Calculated properties

Calculations on 2H-WSe2 [P63/mmc] (+1.5% biaxial strain in the (0001) plane) with r²SCAN+rVV10 yield a volume of 21.2 Å³/atom. Experiment gives unstrained WSe2 (P63/mmc) a volume of 20.15 Å³/atom (diffraction).

With DFT-PBEsol, we obtain for ScBr2I [P63/mmc] a volume of 30.8 Å³/atom.

With rVV10, we obtain for Bi3S3O2 [I4/mmm] (-1.5% axial strain in the [100] direction) a volume of 21.5 Å³/atom. In experiments on unstrained Bi3S3O2 (I4/mmm), the volume is 20.31 Å³/atom (diffraction).

Calculations on CaIn2As2 [R-3m] with DFT-PBEsol yield a volume of 26.4 Å³/atom.

With MACE-MPA-0 (machine-learned potential), we obtain for Ir3CoNb4 [I4/mmm] a volume of 15.7 Å³/atom.

Calculations on HfSH2 [R3m] with PET-OMAD-S (machine-learned potential) yield a volume of 10.6 Å³/atom.

Calculations on MnPSe4 [P-1] with r²SCAN+rVV10 yield a volume of 21.3 Å³/atom.

Calculations on Al3BP3Sb [P3m1] with BLYP yield a volume of 21.9 Å³/atom.